| Crystal | Symmetry | System | expt. | Theory | Remark | Result |
|---|---|---|---|---|---|---|
| tetragonal carbon dioxide | #136 | - | - | LDA | - | calculated smallest direct gap 7.072 eV |
| CsNa2TaSe3O | Cm | - | - | HSE06 | - | calculated smallest direct gap 3.417 eV |
| PbCl2-type cadmium fluoride | - | - | CdF2 (Fm-3m): smallest direct gap = 8.7 eV | HSE06 | - | calculated smallest direct gap 5.030 eV |
| PbGe4O9 | C2 | +1.2% uniaxial strain along [100] | - | LAK | - | calculated smallest direct gap 4.410 eV |
| monoclinic CsCN5O2 | #9 | constrained to the RbCN5O2 lattice | - | HSE03 | - | calculated smallest direct gap 4.165 eV |
| alpha-lead(II) oxide | - | under uniaxial strain of +2% in the [110] direction | unstrained PbO (P4/nmm): smallest direct gap = 2.84 eV (300 K, optical absorption) | rVV10 | - | calculated smallest direct gap 1.940 eV |
| monoclinic silicon | #12 | - | Si (Fd-3m): smallest direct gap = 3.48 eV | PBEsol | doubtful: the gap is so narrow that the bands may be crossed or inverted | calculated smallest direct gap 0.398 eV |
| orthorhombic Ag2AsOF5 | #44 | +2% (001) biaxial strain, out-of-plane dimension fixed | - | HSE06 | - | calculated smallest direct gap 3.336 eV; median energy of the optical transitions 12.96 eV; energy relative to the unstrained cell 1.982 meV/atom; mean in-plane stress, positive in tension 1.254 GPa |
| tetragonal Tl2VSCl5 | #107 | - | - | LAK | - | calculated smallest direct gap 1.162 eV |
| CaRhO6Br | P312 | - | - | HSE06 | - | calculated smallest direct gap 2.842 eV |
| KAuCl4 | P21/c | +0.8% uniaxial strain along [010] | - | PBEsol | - | calculated smallest direct gap 1.388 eV |
| MoH3F3 | R3m | at 8 GPa | - | LDA | - | calculated smallest direct gap 2.880 eV |
| GaSeBr7 | Pc | -1% uniaxial strain along [100] | - | r2SCAN+D3(BJ) | - | calculated smallest direct gap 2.477 eV |
| HP1-silicon disulfide | - | under uniaxial strain of -1.2% in the [001] direction | - | LDA | - | calculated smallest direct gap 3.238 eV |
| triclinic Os2As2TeSe | #2 | - | - | HSE06 | - | calculated smallest direct gap 1.940 eV |
| triclinic Li2CdSiTe4 | #1 | - | - | HSE06 | - | calculated smallest direct gap 1.808 eV |
| trigonal SrBiPO6 | #149 | - | - | HSE06 | - | calculated smallest direct gap 3.301 eV; hole mass (harmonic mean over directions) 5.113 m_e |
| rhombohedral MgB2GeO6 | #148 | applied [1-100]–[0001] shear of +1.5% | - | GW (G0W0 from r2SCAN) | - | calculated smallest direct gap 7.861 eV |
| In4Ga3AlAs8 | P-4m2 | -1.5% uniaxial strain along [110] | - | r2SCAN | - | calculated smallest direct gap 0.457 eV |
| rhombohedral SbAlF6 | #148 | - | - | DSH | - | calculated smallest direct gap 8.183 eV |
| monoclinic CdZn3O4 | #8 | - | CdZn3O4 (alloy, P63mc): band gap = 2.46 eV (film, near-band-edge luminescence) | HSE06@PBE | - | calculated smallest direct gap 1.948 eV |
| CdAuF5 | P-1 | -2.25% biaxial strain in the (001) plane, other dimensions held | - | evGW0@r2SCAN | - | calculated smallest direct gap 6.879 eV |
| tetragonal RbCl2 | #139 | (110) in-plane biaxial strain of -1.5% | - | HSE06 | - | calculated smallest direct gap 4.188 eV; hole mass (harmonic mean over directions) 1.509 m_e; energy relative to the unstrained cell 1.143 meV/atom; mean in-plane stress, positive in tension -0.324 GPa |
| Na4AlGa3O8 | P1 | on the lattice of Cu4AlGa3O8 | - | PBEsol | - | calculated smallest direct gap 3.592 eV |